Simulation summary

Formula  Space group  Case  Functional  Remark  Result  expt.
β-MoSi2  P6222, #180  +3.6% biaxial strain in the (0001) plane  PW91  -  strain energy per atom 38.71 meV atom⁻¹; avg. in-plane stress (+ = tension) 11.68 GPa  -
Sr2ZrNbO6  P4/mmm, #123  -  DFT-LDA  -  V/N 13.2 Å³ per atom  -
Ga4Al2N3P3  Cm  -  MACE-MPA-0 (machine-learned potential)  -  formation energy per atom -0.47 eV atom⁻¹  -
GeSSe  P3m1, #156  -  r2SCAN+D3(BJ)-ATM  -  electron effective mass m* 0.39 m_0  -
Pd2NiB3  Cmcm  -  GGA-PBEsol  -  a-axis lattice constant 3.185 angstrom; lattice parameter b 23.17 angstrom; lattice constant c 3.057 angstrom; crystal density 8.950 g/cm3; mean nearest-neighbour (NN) spacing 1.997 angstrom; shortest B nearest-neighbour distance 1.739 angstrom  -
MgCd2ZnSe4  Pm  -  GGA-PBE  -  V/N 27.5 Å³ per atom  -
AlB2-type TiB2  -  -  GGA-PBEsol  -  formation energy per atom -1.12 eV atom⁻¹  formation enthalpy -323.9 kJ/mol
Cd5SSe4  R3m  -  DFT-LDA  -  V/N 26.9 Å³ per atom  -
K2AgInCl6  Fm-3m, #225  -  HSE06@PBE  -  calculated direct band gap 2.226 eV  -
In4Ga4N3As5  P3m1, #156  -  MACE-MPA-0 (machine-learned potential)  -  min. optical phonon freq. at Γ (imag. as negative) -40.42 cm^-1  -
Ga3AlAs4  Cm  +3% uniaxial strain along [001]  PET-OMat-S (machine-learned potential)  -  strain energy per atom 5.879 meV atom⁻¹; applied uniaxial stress (σ > 0 for tension) 2.654 GPa  -
Cr2O3  R-3c  -  GGA-PBE  -  V/N 9.7 Å³ per atom  volume 9.66 Å³/atom (diffraction)
BaCdF4  P4/mmm, #123  -  GW (G0W0@PBE)  -  calculated bandgap 6.44 eV  -
HgZn2S3  P3m1, #156  -1% biaxial strain in the (0001) plane  PET-MAD-S 1.6 (machine-learned potential)  -  V/N 21.3 Å³ per atom  -
In3Ga2AlP6  C2, #5  -  PET-OMat-S (machine-learned potential)  -  VRH shear modulus G 37.45 GPa; VRH-averaged elastic modulus E 94.99 GPa  -
B2 RbI  -  -  GGA-PBEsol  -  low-frequency dielectric constant 8.1  RbI (NaCl type, Fm-3m): static permittivity 5
Al2PAs  Pmn21, #31  -  GFN1-xTB (tight binding)  -  min. optical phonon freq. at Γ (imag. as negative) 63.46 cm^-1  -
hexagonal diamond Si  P63/mmc, #194  +2.4% uniaxial strain along [0001]  PET-OMAD-S (machine-learned potential)  -  min. optical phonon freq. at Γ (imag. as negative) 101.0 cm^-1  -
YAl3O6  R3, #146  -  MACE-MPA-0+D3(BJ) (machine-learned potential)  -  min. optical phonon freq. at Γ (imag. as negative) 162.0 cm^-1  -
ScGa3C  Pm-3m, #221  -  PET-OMat-S (machine-learned potential)  -  formation energy per atom 0.50 eV atom⁻¹  -
Si3CGe2  P3m1, #156  +1.5% biaxial strain in the (0001) plane  PET-OMat-S (machine-learned potential)  -  V/N 18.2 Å³ per atom  -
TaWSe4  Cmmm, #65  -  rSCAN  -  D(E) averaged from about 0.2 eV below to about 0.2 eV above E_F 0.629 states/eV per atom  -
ReVS3Te  Pmn21, #31  -  MACE-MPA-0 (machine-learned potential)  doubtful: it includes the strain energy of another functional's geometry  formation energy per atom -0.46 eV atom⁻¹  -
Lu2CH2  I-4m2, #119  -  r²SCAN  -  V/N 19.8 Å³ per atom  -
BaCaTi2O6  Fm-3m, #225  -  GGA-PBEsol  -  V/N 12.0 Å³ per atom  -
InGaAl2N4  P-42m, #111  +1.6% uniaxial strain along [001], other dimensions held  GGA-PBEsol  doubtful  hole effective mass m_h* harmonically averaged over directions 0.459 m_0  -
Yb3SnO  Pm-3m, #221  -  GGA-PBE  -  D(E) averaged from about 0.2 eV below to about 0.2 eV above E_F 0.738 states/eV per atom  -
NaTaO3  R3c, #161  -  GGA-PBE  doubtful  hole effective mass m_h* harmonically averaged over directions 4.554 m_0  -
chalcopyrite MgSiSb2  -  -  DFT-LDA  -  V/N 29.3 Å³ per atom  -
CdZnO2  P3m1, #156  +1.5% biaxial strain in the (0001) plane, other dimensions held  GGA-PBE  without LO-TO splitting  highest optical phonon frequency at Γ 486 cm^-1  -
HfZr2TiO8  P-4m2, #115  at 8 GPa  GGA-PBE  -  calculated direct band gap 2.360 eV  -
CoNi2Al3  P4/mmm, #123  +2.25% shear strain between [100] and [001]  GGA-PBEsol  -  D(E) averaged from about 0.2 eV below to about 0.2 eV above E_F 0.486 states/eV per atom; strain energy per atom 2.551 meV atom⁻¹; shear stress τ 3.089 GPa  -